Calculated properties

Q: What does PET-MAD-S 1.6 (machine-learned potential) give for Ga2TeSe4 [I4/m] (+2% uniaxial strain along [001])?
A: The volume is 27.1 Å^3/atom.

Q: What does PET-OMat-S (machine-learned potential) give for PuB2C [R-3m] (+1.5% biaxial strain in the (10-10) plane)?
A: The volume is 11.4 Å^3/atom.

Q: What does HSE06+D3(BJ) give for C8H5IN4 [P-1] (external pressure of 3 GPa)?
A: The volume is 10.4 Å^3/atom.

Task: estimate the MACE-MPA-0 (machine-learned potential) result for SnCu3Pt4 [I4/mmm].
Answer: elastic tensor component C44 73.12 GPa, νH 0.354, isotropic aggregate VP 4.048 km/s, polycrystalline transverse sound velocity 1.922 km/s and θD from the mean sound velocity 262.4 K

Task: estimate the LDA result for Co4Ru [I4/m].
Answer: density of electronic states g(E) within roughly 0.2 eV on either side of the Fermi level 1.433 states/eV per atom, spin polarization near the Fermi level -13.20 % and maximum atom-resolved spin moment 0.919 μB

Q: What does r²SCAN give for eta-manganese(II) nitride (ferromagnetic)?
A: The volume is 10.4 Å^3/atom.

Q: What does r²SCAN+D3(BJ) give for BBr3 [P63/m] (at 8 GPa)?
A: The volume is 21.6 Å^3/atom.

Q: What does r²SCAN give for SrTaNO2 [Pmc21]?
A: The lowest photon energy hν with α ≥ 10 μm⁻¹ is 3.131 eV, the RI at 589 nm is 2.752, the extinction coefficient k at 589 nm is 0.204 and the RI at 193 nm is 1.964.

Task: estimate the PBEsol result for Pb4Mg4Te3SSe4 [P1] (remark: doubtful).
Answer: me* 0.24 m_e

Q: What does AM05 give for CuAu [Pm-3m] (+1.2% isotropic strain within the (001) plane)?
A: The calculated bandgap energy is 0.00 eV.

Q: What does r²SCAN+D3(BJ) give for C7H8S [P2_1] (+1.2% isotropic strain within the (010) plane)?
A: The distance from H to its farthest first-shell neighbor is 1.349 Å and the perpendicular strain ε⊥ along the (010) normal is -1.447 %.

Task: estimate the OFR2 result for Co3Ni7 [C2/m].
Answer: density of electronic states g(E) within roughly 0.2 eV on either side of the Fermi level 1.157 states/eV per atom, spin polarization near the Fermi level -73.91 % and maximum atom-resolved spin moment 1.754 μB

Q: What does r²SCAN give for VCr3MgS8 [R3m]?
A: The volume is 18.8 Å^3/atom.

Q: What does r²SCAN give for K2Li2HfS4 [C2/m] (on the lattice of K2Li2HfSe4)?
A: The calculated minimum direct energy gap is 2.066 eV.

Task: estimate the PBEsol result for GeSiO4 [I4_1md] (-1.5% isotropic strain within the (001) plane) (remark: without LO-TO splitting).
Answer: highest phonon wavenumber at q = 0 (without LO–TO splitting) 909 1/cm

Task: estimate the LDA result for FePt2Zn [Pmmm] (spins 120° spiral).
Answer: calculated bandgap energy 0.00 eV

Q: What does MS2 give for CrZr6As2 [P-62m] (remark: doubtful: it includes the strain energy of another functional's geometry)?
A: The formation energy per atom is -0.62 eV atom⁻¹.

Q: What does r²SCAN give for NbMo [Pm-3m]?
A: The mass per unit volume is 9.398 g/cc, the average nearest-neighbor distance ⟨dNN⟩ is 2.788 Å, the length of lattice vector a is 3.220 Å and the shortest distance between molybdenum and a neighbouring atom is 2.788 Å.

Task: estimate the HSE06 result for ZnCd2SSe2 [Cmc2_1] (uniaxial strain ∥ [100]: +2.4%, transverse dimensions constant).
Answer: calculated minimum direct energy gap 1.940 eV, total energy per atom referenced to zero strain 3.406 meV/atom and applied uniaxial stress (σ > 0 for tension) 2.010 GPa

Task: estimate the PET-OMat-S (machine-learned potential) result for Cu2Ni2NbTi [P-3m1] (remark: without LO-TO splitting).
Answer: highest phonon wavenumber at q = 0 (without LO–TO splitting) 309 1/cm

Task: estimate the CAM-B3LYP result for X2-yttrium orthosilicate [C2/c].
Answer: calculated minimum direct energy gap 9.695 eV
When it is measured, the optical gap is 6.69 eV (8 K).

Q: What does MACE-MPA-0 (machine-learned potential) give for Ag3Ni2F7 [I4/mmm] (at 16 GPa)?
A: The volume is 12.0 Å^3/atom.

Task: estimate the PBEsol result for AuCuSc4Hf2 [Pmmm].
Answer: density of electronic states g(E) within roughly 0.2 eV on either side of the Fermi level 1.030 states/eV per atom

Q: What does HSE06 give for BiCu2YO2Se2 [Cm]?
A: The configurational energy (P4mm ordering taken as zero) is 3.714 meV/atom.